Calculated properties

At the HLE16 level, Ir₄P₄Se₃S (R3) shows a harmonic mean of the directional hole effective masses of 0.464 m₀.
According to HLE17, Nb₂MnSe₄ (C2/m) (spins ferromagnetic) has a near-Fermi-level density of states (DOS, window half-width ≈ 0.4 eV) of 0.380 states/eV per atom, a spin polarization near E_F of 18.38 % and a maximum local spin moment of 4.322 μ_B.
According to optB86b-vdW, CuAsTe₃ (Cmc2₁) (remark: doubtful: it includes the strain energy of another functional's geometry) has a formation energy from the elements of 0.0 eV/atom.
According to rev-vdW-DF2, FeGeO2 (P4/nmm) (on the lattice of SnGeO2) has a net magnetic moment μ of 0.8 μ_B/atom.
According to PBEsol+U+SOC, RbPrS₂ (R3̄m) (-0.75% biaxial strain in the (0001) plane) has a maximum local spin moment of 1.867 μ_B and a magnitude of the largest atomic orbital magnetic moment of 1.160 μ_B.
According to r²SCAN+D3(BJ), a two-dimensional crystal of SnInBiTe₄ (+3% uniaxial strain along a shortest lattice vector) (remark: doubtful) has an EA of 4.4 eV.
When C5H4Br2OS2 (C2/c) is measured, a = 14.903, b = 7.88, c = 7.401 Å (single crystal, 100 K, single-crystal diffraction, on the paper's own axes). At the r²SCAN+D3(BJ) level, C₅H₄Br₂OS₂ (C2/c) (at 4 GPa) shows a cell length a of 14.19 Å, a unit cell dimension b of 7.628 Å, a unit cell dimension c of 6.674 Å, a volumetric mass density of 2.900 g cm⁻³, a mean nearest-neighbour distance of 1.359 Å and a d_min(S–first shell) of 1.726 Å.
When GaTe0.5Se0.5 (alloy, monoclinic, C2/m) is measured, the band gap is 1.8 eV (nanostructure, photoluminescence). According to evGW0@r²SCAN, Ga2TeSe (Ima2) (+1.5% biaxial strain in the (001) plane) has a computed electronic band gap of 0.7 eV.